* orthorhombic nickel germanide in Pnma, Fe substitutional on Ni, Fe doping level: 12.5%: DFT (LDA) density of states N(E) averaged over approximately E<sub>F</sub> ± 0.4 eV 0.371 states/eV per atom
* Mg1 S3 Zn2 in P3m1, neutral S monovacancy (next to 4 Zn), 24-atom supercell: DFT-PBEsol mean outward relaxation of the nearest neighbours around the defect -0.196 Å, largest host-atom relaxation distance 0.620 Å
* Hf1 N4 Sn2 in P2<sub>1</sub>/m: SCAN (remark: doubtful) direction-averaged hole mass m<sub>h</sub> (harmonic mean) 1.625 m_e
* Cd1 Hg2 Te4 Zn1 in I-4, neutral Zn-on-Hg antisite defect (site 2 of 2), 32-atom supercell: DFT (LDA) theoretical gap between the highest occupied and lowest unoccupied levels 0.000 eV
* Mg2 N4 Si1 Sn1 in I-4, neutral N self-interstitial, 32-atom supercell, referenced to the pure elements: DFT (LDA) E<sub>form</sub> 3.13 eV
* Ca1 Ge2 Pd2 in I4/mmm, Si substitutional on Ge, -1.5% biaxial strain in the (001) plane (indexed on the ordered cell), 1 in 10: DFT-PBE substitution energy E<sub>sub</sub> -0.25 eV
* ilmenite-type LiNbO3 in R-3: MACE-MPA-0+D3(BJ) (machine-learned potential) V/N 11.3 Å³/atom [observed: volume 11.26 Å³/atom (diffraction)]
* AgCuSn in I4/mmm, (001) surface, 19.2 Å film: DFT-PBEsol density of states N(E) averaged over approximately E<sub>F</sub> ± 0.2 eV 0.331 states/eV per atom
* Mo2 S6 W1 in Cm, two-dimensional crystal, thickness 1 layer: PBE+D3(BJ) cleavage energy E<sub>cl</sub> 0.53 J/m2
* As2 Ba1 Ga2 in P2<sub>1</sub>/c, (010) surface plane, d<sub>slab</sub> = 19.7 Å: PBE+D4 (remark: doubtful: it includes the strain energy of another functional's geometry) surface energy per unit area 0.95 J/m2
* Ge1 Mg2 O6 Ti1 in R3, Ga substitutional on Ge, 1-in-4 replacement: DFT-PBE (remark: doubtful: it includes the strain energy of another functional's geometry) substitution energy E<sub>sub</sub> 1.73 eV
* Al2AsSb in P3m1, (11-20) surface, 8.4 Å film: DFT-PBE ionization energy 4.99 eV
* C2 Nb1 Ta1 in P-6m2, S substitutional on C (next to 3 Nb and 2 Ta), 1-in-16 replacement: DFT-PBE (remark: doubtful: it includes the strain energy of another functional's geometry) substitution energy E<sub>sub</sub> 1.29 eV
* Br6 Os1 Rb2 in Fm-3m, (111) surface plane, d<sub>slab</sub> = 11.9 Å: WC WF 4.82 eV
* Ge1 Hf1 N8 Si4 in Pm: PET-OMat-S (machine-learned potential) formation enthalpy -0.94 eV/atom
* In2GaAlN4 in I-4, neutral O interstitial, 32-atom cell, from the pure elements: DFT-PBEsol (remark: doubtful: it includes the strain energy of another functional's geometry) E<sub>form</sub> 0.47 eV
* C2 Ta1 Ti1 in P4/mmm: DFT-PBEsol density of states N(E) averaged over approximately E<sub>F</sub> ± 0.2 eV 0.295 states/eV per atom, average Fermi velocity 6.981 10⁵ m/s
* Ge1 Si1 V1 in F222: DFT-PBE formation enthalpy -0.26 eV/atom
* B20 cobalt monosilicide, (001) surface plane, d<sub>slab</sub> = 8.8 Å: DFT-PBE WF 4.50 eV [observed: CoSi (P213): work function 4.87 eV (polycrystal)]
* Cd5 S4 Se1 in R3m, neutral S monovacancy (site 1 of 4), 30-atom supercell: DFT-PBE mean outward relaxation of the nearest neighbours around the defect -0.244 Å, largest host-atom relaxation distance 0.584 Å
* Ge1 Si3 in P-4m2, P substitutional on Ge, 1-in-8 replacement: DFT-PBEsol unit-cell edge length a 3.867 Å, unit cell dimension c 5.487 Å, average bond length at the dopant site (4 nearest neighbors) 2.338 Å, ΔV<sub>atom</sub>/V<sub>atom</sub> -1.211 %
* B2 AuZn: DFT-PBE V/N 16.2 Å³/atom [observed: volume 16.23 Å³/atom (diffraction)]
* ZrTi2N3 in P-3m1, neutral N vacancy (next to 3 Ti and 3 Zr), 24-atom cell: DFT (r2SCAN) density of states N(E) averaged over approximately E<sub>F</sub> ± 0.4 eV 0.413 states/eV per atom
* LiNbO<sub>2</sub> (lithium niobite) in P6<sub>3</sub>/mmc, (11-20) surface plane, d<sub>slab</sub> = 7.2 Å: r²SCAN+D3(BJ)-ATM ionization energy 3.03 eV
* C1 Hf3 N2 in P-3m1, P substitutional on C, 1-in-4 replacement: DFT-PBE unit-cell edge length a 3.281 Å, unit cell dimension c 7.986 Å, average bond length at the dopant site (6 nearest neighbors) 2.438 Å, ΔV<sub>atom</sub>/V<sub>atom</sub> 3.598 %
* In2 N4 P2 Sc3 Y1 in C2/m: MACE-MPA-0 (machine-learned potential) maximum phonon frequency at Γ (simulation cell) 519.0 cm^-1
* Mo5 Ti1 in P4/mmm, (101) surface plane, d<sub>slab</sub> = 12.0 Å: DFT-PBE surface energy per unit area 3.01 J/m2
* Cd1 Sb2 in Pna2<sub>1</sub>: DFT (r2SCAN) unit-cell edge length a 11.20 Å, b lattice parameter 6.230 Å, unit cell dimension c 6.192 Å, D<sub>calc</sub> 5.472 g/cm³, average nearest-neighbor distance ⟨d<sub>NN</sub>⟩ 2.810 Å, closest atom–atom distance 2.804 Å
* Pb2 Se3 Sn1 in P2/m, neutral Se monovacancy (site 2 of 4), 24-atom supercell: DFT-PBEsol mean outward relaxation of the nearest neighbours around the defect -0.099 Å, largest host-atom relaxation distance 0.244 Å
* Na2PdC2 in P-3m1, (11-20) surface, 6.7 Å film: DFT (r2SCAN) average nearest-neighbor distance ⟨d<sub>NN</sub>⟩ 1.895 Å, slab thickness between the outermost nuclei 4.593 Å, closest atom–atom distance 1.264 Å
* ZnO, (10-10) film, about 14 Å thick, with Ni for the outermost Zn: DFT-PBE maximum local spin moment 1.391 μ_B
* Si9 Sn1 in Cm: mBJ theoretical width of the largest electronic gap close to E<sub>F</sub> 1.005 eV, theoretical gap between the highest occupied and lowest unoccupied levels 1.005 eV